Simulation summary

Calculations on CoPtSi (space group Pnma) with r²SCAN yield a mean atomic volume of 12 A^3/atom.
With r2SCAN+rVV10, we obtain for the (11-20) face of TiSnCl<sub>6</sub> (space group R3) a surface energy of 0.2 J/m^2.
Experimentally, B2O3 (amorphous) has an optical gap of 7.2 eV. Calculations on B<sub>2</sub>O<sub>3</sub> (space group Cc) with HSE yield a calculated VBM–CBM gap of 9.8 eV.
With GGA-PBEsol, we obtain for Zr<sub>3</sub>C<sub>2</sub>Cl<sub>2</sub> (space group P-3m1) a mean atomic volume of 17 A^3/atom.
With r²SCAN, we obtain for ScMgNiGa<sub>2</sub>Al<sub>10</sub> (space group P4mm) a ρ<sub>calc</sub> of 3.64 g/cm3, an energy above the convex hull of competing phases of 42 meV atom⁻¹, a cohesive energy of the solid of 3.69 eV per atom and a D(E<sub>F</sub>) of 0.28 per eV per atom.
With rev-vdW-DF2, we obtain for Pd<sub>2</sub>RhSe<sub>4</sub> (space group R-3m) a ρ<sub>calc</sub> of 7.72 g/cm3, an energy above the convex hull of competing phases of 77 meV atom⁻¹ and a D(E<sub>F</sub>) of 0.65 per eV per atom.
With r²SCAN, we obtain for Sr<sub>3</sub>Ga<sub>2</sub>P<sub>4</sub> (space group C2/c) a ΔE<sub>f</sub> of -1.1 eV per atom.
Calculations on CsLiZrS<sub>3</sub> (space group Cmcm) with HSE06, on the structure from HSEsol yield an ε<sub>∞</sub> (HSE06) of 5.40.
With r2SCAN+rVV10, we obtain for KLaP<sub>2</sub>S<sub>6</sub> (space group P2<sub>1</sub>/c) a bulk modulus B of 29 GPa.
Calculations on C<sub>2</sub>F<sub>6</sub> (space group R-3) with HSE yield a calculated VBM–CBM gap of 11.2 eV.
Calculations on IrRhTiHfLi2GeSi (space group R3m) (temperature: 900, bands: hse06, carriers: holes, doping: 19) with perturbation theory (r2SCAN) yield an ε<sub>inf</sub> specified in the AMSET settings of 16.7.
Experimentally, Sr4Ru3O10 (Cmce) has a volume of 12.87 Å³/atom (diffraction). Calculations on Ruddlesden–Popper Sr<sub>4</sub>Ru<sub>3</sub>O<sub>10</sub> (space group Cmce) with r²SCAN yield a mean atomic volume of 13 A^3/atom.
With HSE, we obtain for ScMgNiIn (space group F-43m) a ρ<sub>calc</sub> of 5.81 g/cm3.
Calculations on Hf<sub>2</sub>TiWAl<sub>3</sub> (space group P6mm) with r²SCAN yield a ΔE<sub>f</sub> of -0.4 eV per atom.
With r2SCAN+U, we obtain for CoCr(BO<sub>3</sub>)<sub>2</sub> (space group P2/c) a mean atomic volume of 8 A^3/atom.
Calculations on the (100) surface of Hg4Se3S (space group Pmn21) with r2SCAN+rVV10 yield a surface energy of 0.3 J/m^2.